- Y3Cu2In3 (space group P-62m), (10-10) surface, 12.9 Å film: GGA-PBEsol work function Φ 3.43 eV
- Sr2CoTcO6 (space group I4/m): HSE (remark: not the ground state) magnetic moment 0.20 μB per atom
- SnCs2Br4I2 (space group #139), (100) slab, 11.9 Å film: GGA-PBEsol calculated smallest valence-to-conduction band gap at the same k-point 0.981 eV; vs measured: SnCs2Br4I2 (alloy, Fm-3m): optical gap = 1.63 eV (film, UV-vis-NIR absorption edge)
- ordered Cr3Sn0.25Si0.75 (space group #202): MACE-MPA-0 (machine-learned potential) bulk elastic modulus 222 GPa